Sr7Bi16HgO48 (P-31m) / HSE06 / computed energy gap: 2.45 eV
lanthanum oxyfluoride (LaOF) (F-43m) / HSE06 / enthalpy of formation: -3.95 eV atom⁻¹ [measured: LaOF (R-3m): formation enthalpy -1211 kJ/mol (powder, 298 K, oxide melt drop solution calorimetry)]
Bi7Ge8TaTe20 (Cm), (11-2)-oriented surface / r2SCAN+rVV10 / γ_surf: 0.38 J/m²
thortveitite-type zinc pyrovanadate / HSE06 / computed energy gap: 3.52 eV
Cd2SeS (Pna21) / a fit to the RPA's screening (on r2SCAN's bands) / inverse screening length μ: 1.19 Å⁻¹
KCuTe (P4/nmm) / r2SCAN+rVV10 / volume per atom: 26.5 Å³/atom [measured: KCuTe (P63/mmc): volume 28.57 Å³/atom (diffraction)]
SiTeS (P21/c) / G₀W₀@r2SCAN / bandgap calculated with G0W0: 3.28 eV
Zr7TiV16O56 (R-3) / r²SCAN / density ρ: 2.89 g/cm³ / energy above the convex hull of competing phases: 1 meV atom⁻¹ / cohesive energy: 6.35 eV atom⁻¹
ErCu4Be (R3m), (11-23)-oriented surface / r²SCAN / γ_surf: 1.73 J/m²
Cu2MoO4 (P-1) / r²SCAN / volume per atom: 14.1 Å³/atom
CaZnGa2Ge (I-4m2) / r2SCAN+rVV10 / enthalpy of formation: -0.34 eV atom⁻¹
AgZn2InPo4 (I-42m) / r²SCAN / volume per atom: 34.5 Å³/atom